Computed values

formula, symmetry, system, method, calculated smallest direct gap [eV], measured
stishovite (SiO2), P42/mnm, "(100) surface, 10.6 Å film", GLLB-SC, 8.137, "bulk SiO2 (P42/mnm): optical gap = 8.75 eV (single crystal, 290 K, optical absorption threshold)"